Computed values

Calculations on SrPd3Ga2 (P6/mmm, no. 191) with DFT-r2SCAN yield an incompressibility of 111 GPa. With DFT-r2SCAN, we obtain for Ni4Pt5 (I4/mmm, no. 139) an incompressibility of 230 GPa. Calculations on Sc5Sb3S (P6_3/mcm, no. 193) with DFT-r2SCAN yield an incompressibility of 85 GPa. Calculations on TiMn3 (Cm, no. 8) with DFT-r2SCAN yield an incompressibility of 73 GPa. With DFT-r2SCAN, we obtain for Th2Co2Tl (P4/mbm) an incompressibility of 105 GPa. Calculations on NaSrFeF6 (P212121) with DFT-PBEsol yield an incompressibility of 43 GPa. With DFT-r2SCAN, we obtain for CdGaON (Pca2_1, no. 29) an incompressibility of 148 GPa. With DFT-r2SCAN, we obtain for Nb3Bi (Pm-3n, no. 223) an incompressibility of 168 GPa. Calculations on Ba2LaBiO6 (C2/m, no. 12) with r2SCAN+rVV10 yield an incompressibility of 119 GPa. Calculations on In2Bi (P63/mmc) with DFT-PBEsol yield an incompressibility of 44 GPa. Calculations on Ta3O6N (Cm, no. 8) with DFT-r2SCAN yield an incompressibility of 214 GPa. Calculations on orthorhombic barium silicide with DFT-r2SCAN yield an incompressibility of 34 GPa. In experiments on it, the bulk modulus is 27.94 GPa (powder, high-pressure X-ray diffraction). With r2SCAN+rVV10, we obtain for Au2Sb3 (R-3m) an incompressibility of 76 GPa. With r2SCAN+rVV10, we obtain for K2CaPbO4 (P2/c, no. 13) an incompressibility of 82 GPa. With DFT-r2SCAN, we obtain for Cu6InGe (Pmm2) an incompressibility of 134 GPa. Calculations on hafnium silicon telluride (HfSiTe) (P4/nmm, no. 129) with r2SCAN+rVV10 yield an incompressibility of 54 GPa.